compound; symmetry; method; volume per atom [Å^3/atom]; measured
Gd4Mo4O11; Pbam; r²SCAN; 13.1; volume = 12.93 Å³/atom (293 K, diffraction)
AuNb2Ta; #65; r²SCAN; 17.7; -
GaFeY2O6; #14; r²SCAN+U; 11.2; -
PuAl3; Pm-3m; r²SCAN; 19.3; -
Cu2PtSc3; #164; r²SCAN; 17.2; -
MgAg6S4; #137; r²SCAN+rVV10; 20.6; -
BaLu2Te4; Pnma; r²SCAN; 34.5; volume = 33.78 Å³/atom (293 K, diffraction)
ZrSc2C2; #164; r²SCAN; 16.0; -